Compound; Symmetry; System; observed; Method; Remark; Magnetization M [Bohr magnetons per atom]
Pb2ZrRuO6; P4/mmm; -; -; AM05; doubtful; 0.1
Na3Mn2O4; Fddd; -; -; r²SCAN; -; 1.0
Al2Cu3Ru3; R-3m, no. 166; -; -; r²SCAN; -; 0.4
NbTaV2O8; C2/m, no. 12; -; -; GGA-PBEsol; -; 0.3
TiBiAl2O6; R3; +4.5% shear strain between [11-20] and [1-100]; -; GGA-PBEsol; -; 0.1
GdRh2Pt2; Fddd; -; -; PBE+U; -; 1.4
MnEuO2; R-3m, no. 166; (0001) in-plane biaxial strain of -1%; -; GGA-PBE; not the ground state; 2.9
VWO4; P-6m2, no. 187; -; -; vdW-DF-C09; -; 0.1
α-molybdenum(III) chloride; -; (001) in-plane biaxial strain of -2.4%; -; HSE06@PBE; -; 0.0
VSnNaO4; Pmc21, no. 26; -; -; r²SCAN; -; 0.0
PdBi2MnO6; C2/c; -; -; r²SCAN; -; 0.0
L10 iron palladium; -; pressurized to 1.5 GPa; FePd (alloy, Fm-3m) at ambient pressure: saturation moment per atom 1.685 μB (magnetic induction); AM05; -; 1.6
VHf3S8; P2/m, no. 10; [010] axis strained uniaxially by +2%; -; PBE+D3(BJ); -; 0.1
Ni3Pd3FeMn; P4mm, no. 99; (001) in-plane biaxial strain of -1%; -; GGA-PBE; -; 1.2
lanthanum iron oxide; Pm-3m, no. 221; -; LaFeO3 (orthorhombic perovskite, Pnma): saturation moment per atom 0.0088 μB (single crystal, in a saturating field, weak ferromagnetic moment of canted antiferromagnet, bulk); GGA-PBE; -; 0.6
Al8Fe4Y; I4/mmm, no. 139; -; -; r²SCAN; -; 0.5
Ni5Co4Fe2Mn; Pmmm, no. 47; +3.6% strain along the [001] axis, no transverse cell relaxation; -; vdW-DF; -; 1.4
NiFe; Pm-3m; -; Fe0.5Ni0.5 (alloy, Fm-3m): saturation moment per atom 1.56 μB (single crystal, 300 K, disordered, volume magnetization); WC; -; 1.7
LuCrO3; Pnma; at 9 GPa; -; LDA+U; not the ground state; 0.6
Heusler Pd2MnGe; Fm-3m, no. 225; (001) plane strained biaxially by +3%, remaining dimensions unchanged; unstrained Pd2MnGe (L2_1, Fm-3m): saturation moment per atom 0.8 μB (additional phase present); WC; -; 1.0
H4FePtO4; P2/m; on the lattice of H4FeNiO4; -; optB86b-vdW; -; 0.4
NiFeP6; C2/m, no. 12; -; -; GGA-PBE; -; 0.0
Ni5Fe; P-3m1, no. 164; +2.4% strain along the [0001] axis, no transverse cell relaxation; -; GGA-PBE; -; 1.0
PbCo4Fe2Si; R-3m, no. 166; (0001) in-plane biaxial strain of -0.5%; -; GGA-PBEsol; -; 1.2